First-principles data

Mg6RhCd2 (space group P-62m); phonons alone in PBEsol, at 300 K; 300 K mean free path of conduction electrons: 13.9 nm
PbGaI<sub>5</sub> (space group No. 85); r2SCAN; magnetization M: 0.0 μB per atom
Cs<sub>2</sub>CdP<sub>2</sub>O<sub>7</sub> (space group No. 62); an independent-particle absorption spectrum (r2SCAN, shifted to HSE06's gap); birefringence value (Δn) at λ = 589 nm: 0.009; index of refraction at 589 nm: 1.60; calculated optical absorption edge minus bandgap: 0.71 eV
Sc<sub>2</sub>Ni<sub>2</sub>Sn (space group No. 127); PBEsol, at 300 K with vibrations; atomic volume at 300 K with phonon contributions (PBEsol): 16.65 Å^3/atom [measured: volume 17.00 Å³/atom (diffraction)]
rock salt NaI; r2SCAN; r2SCAN electronic dielectric constant: 3.21 [measured: electronic permittivity 2.9 (square of refractive index)]
Y2OS2 (space group P21/c); PBE0; E<sub>g</sub>^PBE0: 4.30 eV
GaAl<sub>7</sub> (space group No. 225); r2SCAN; formation energy per atom: 0.0 eV atom⁻¹
NiGeSe (space group Pca21); r2SCAN; magnetization M: 0.0 μB per atom
Li<sub>2</sub>Sr<sub>2</sub>MoN<sub>4</sub> (space group No. 2), gap: HSE06, wavelength: 589, thickness: 500; PBEsol with independent particles and HSE06's gap, at long wavelengths; index of refraction n(λ → ∞) at the independent-particle level: 2.22; Δn(ω→0) in the IPA: 0.060
BiTe2O5F (space group P21); r2SCAN+D4; calculated density: 6.69 g/cm^3
HgTaS<sub>2</sub> (space group No. 194); r2SCAN+rVV10; magnetization M: 0.0 μB per atom
VMnCo<sub>3</sub>Al (space group No. 156); r2SCAN; V/N: 12 Å^3/atom